DFT results

Crystal  Space group  System  measured  Functional  Result
beta-K2SO4-type Ba<sub>2</sub>SiO<sub>4</sub>  -  structure relaxed at the r²SCAN level  -  PBE0  calculated E<sub>g</sub> (direct) 7.17 eV
CsAg<sub>5</sub>Te<sub>3</sub>  P4<sub>2</sub>/mnm  -  volume 27.51 Å³/atom (diffraction)  vdW-DF-cx  volume per atom 26.3 Å3/atom